1. cubic palladium (Fm-3m), (111) facet, 13.4-Å-thick slab: r²SCAN+rVV10 work function 5.30 eV; vs measured: work function 5.55 eV ((111) face)
2. monoclinic GaMg2Ge (P21/m), (010) facet, 7.9-Å-thick slab: AM05 work function 3.85 eV
3. monoclinic InZnMg3 (C2/m), (110) facet, 8.1-Å-thick slab: DFT-HSE06 work function 3.47 eV
4. tetragonal Pt2Co (I4/mmm), (110) facet, 3.8-Å-thick slab: DFT-r2SCAN work function 5.33 eV
5. monoclinic PdPtSi2 (P21/m), (010) facet, 3.6-Å-thick slab: DFT-PBEsol work function 4.95 eV
6. lacunar spinel V4GeSe8 (F-43m), (001) surface, 5.0 Å film: DFT-PBEsol work function 4.76 eV
7. GaScY, (100)-oriented film, ≈8-Å-thick layer with the outermost Ga substituted by Al, indices in the ordered crystal's lattice basis: DFT (LDA) work function 4.15 eV
8. LaTi2Ga4, (100) film, about 14 Å thick (on the ordered crystal's own axes), with In for the outermost Ga: DFT-PBEsol work function 4.16 eV
9. rhombohedral polonium (R-3m), (10-10) facet, 9.6-Å-thick slab: TASK work function 4.44 eV
10. cubic Ir2HfMg (Fm-3m), (110) facet, 4.5-Å-thick slab: DFT-PBEsol (remark: doubtful) work function 4.39 eV
11. tetragonal Ni2Cr (I4/mmm), (001) facet, 10.7-Å-thick slab: DFT-PBEsol work function 4.58 eV
12. Cu6Zn (R-3), (10-11) surface, 8.5 Å film: r²SCAN+D3(BJ) work function 4.24 eV